DFT results

Within PET-MAD-S 1.6 (machine-learned potential), B5N3PAs (No. 44) is found to have an elastic Debye temperature of 1096 K.
Within HSE06, Ge2Bi2S2Te3 (No. 160) (under biaxial strain of +1.6% in the (0001) plane, other dimensions fixed) is found to have a theoretical band gap of 0.86 eV.
Within HSE06, Zr2Mn3In (No. 166) (external pressure of 5 GPa) is found to have a density of states within about 0.2 eV of the Fermi level of 0.462 states/eV per atom.
Pt3Au7 (No. 38) was studied in PET-OMat-S (machine-learned potential), where its shear modulus (Hill average) equals 20.54 GPa, its Young's modulus (Hill average) equals 59.12 GPa, its Poisson's ratio (Hill average) equals 0.439, its longitudinal speed of sound in a polycrystal equals 3.151 km/s, its transverse speed of sound in a polycrystal equals 1.040 km/s and its elastic Debye temperature equals 136.6 K.
Within HSE06+D3, n-decane (C10H22) (external pressure of 0.5 GPa) is found to have a theoretical smallest direct gap of 8.269 eV.
Co2RhAl (No. 123) was studied in PBEsol, where its volume equals 12.1 Å³ per atom.
B2 W0.5Mo0.5 (No. 221) ((001)-plane biaxial strain: +2%) was studied in SevenNet-0 (machine-learned potential), where its lowest optical phonon at the zone centre (negative if imaginary) equals 89.49 cm⁻¹.
Within HSE06, TaAgCu4 (No. 216) is found to have a density of states within about 0.2 eV of the Fermi level of 0.198 states/eV per atom.
Within r2SCAN, cubic K3ScF6 (Fm-3m) is found to have an onset of strong absorption (10 per μm) of 8.142 eV, a reflectance at 589 nm of 3.074 %, a refractive index at 589 nm of 1.425, an extinction coefficient at 589 nm of 0.000, a refractive index at 193 nm of 1.560 and an extinction coefficient at 193 nm of 0.000.
ZrTi2GeO8 (No. 8) was studied in MACE-MPA-0+D3(BJ) (machine-learned potential), where its energy of formation equals -2.91 eV per atom.
Within PBEsol, ScTaMn4 (P4/mmm) is found to have a net moment of 0.34 μB per atom.
Within LDA, Pd6CoAl2 (No. 69) is found to have a density of states within about 0.2 eV of the Fermi level of 0.989 states/eV per atom, a spin polarisation near the Fermi level of -65.73 % and a largest spin moment on one atom of 1.707 μB.
Within PET-MAD-S 1.6 (machine-learned potential), NbAl4 (No. 87) is found to have an energy of formation of -0.29 eV per atom.
Within LAK, Lu2MoO6 (No. 121) is found to have a theoretical band gap of 3.89 eV.
PdPtGe2S6 (No. 8) was studied in rev-vdW-DF2, where its volume equals 21.5 Å³ per atom.
Within vdW-DF2, Hf2VS6 (R-3) (at 2 GPa) is found to have a spin polarisation near the Fermi level of 93.98 % and a largest spin moment on one atom of 1.206 μB.
Within r2SCAN, Al5BNP3As2 (No. 6) is found to have a mean distance from the B site to its first shell of neighbours of 1.566 Å.
Lu6O6SeS2 (No. 162) was studied in PBEsol, where its bulk modulus equals 133 GPa.
Ti5MoFe6 (No. 71) was studied in SevenNet-l3i5 (machine-learned potential) (remark: without LO-TO splitting), where its top optical phonon equals 276 cm⁻¹.
MgHg2ZnS4 (No. 160) was studied in WC, where its volume equals 23.0 Å³ per atom.
Within r2SCAN, PtSn4-type IrSn4 (+1% [001] uniaxial strain) is found to have a theoretical band gap of 0.00 eV. When unstrained IrSn4 (I41/acd) is measured, the band gap is 0 eV (a metal, no gap).
Within r2SCAN+SOC, Co2AlGe (Fm-3m) is found to have a theoretical band gap of 0.00 eV.
Within optB88-vdW, CsRhS2 (No. 160) is found to have a lowest optical phonon at the zone centre (negative if imaginary) of 73.58 cm⁻¹.
Within HSE06, Ca3ZnO (Pm-3m) (+2% biaxial strain in the (110) plane) is found to have a density of states within about 0.2 eV of the Fermi level of 0.439 states/eV per atom, an energy relative to the unstrained cell of 4.917 meV/atom and a mean in-plane stress, positive in tension of 1.854 GPa.
Ta6C3N (No. 146) was studied in PET-MAD-S 1.6 (machine-learned potential), where its volume equals 12.7 Å³ per atom.
Zr5Au3 (No. 123) was studied in r2SCAN, where its lowest optical phonon at the zone centre (negative if imaginary) equals 45.00 cm⁻¹.
Sc2CoGaGe (No. 12) (-3% [100] uniaxial strain) was studied in MACE-MPA-0 (machine-learned potential), where its volume equals 17.0 Å³ per atom.
CsBe4Sb3 (P4/mmm) was studied in PBEsol, where its elastic constant C33 equals 53.09 GPa, its elastic constant C44 equals 23.35 GPa, its Poisson's ratio (Hill average) equals 0.273, its longitudinal speed of sound in a polycrystal equals 3.603 km/s, its transverse speed of sound in a polycrystal equals 2.012 km/s and its elastic Debye temperature equals 235.7 K.
Within r2SCAN, SrTa2O6 (No. 162) ((10-10)-plane biaxial strain: +1.2%) is found to have a theoretical smallest direct gap of 4.876 eV. In experiments on unstrained SrTa2O6 (orthorhombic, Pnma), the band gap is 4.4 eV.
Mg2Pb2S2TeSe (No. 6) was studied in PET-OMat-S (machine-learned potential), where its volume equals 32.2 Å³ per atom.
Within HSE06+BSE, In2VAsO8 (No. 82) is found to have a binding energy of the lowest direct exciton of 1.077 eV, a reflectance at 589 nm of 14.30 % and a refractive index at 589 nm of 2.216.
C2H7N3O2 (No. 2) ((010)-plane biaxial strain: +1.2%) was studied in HSE06+D3, where its longest distance from C to its first shell of neighbours equals 1.096 Å and its strain normal to the (010) plane equals -0.939 %.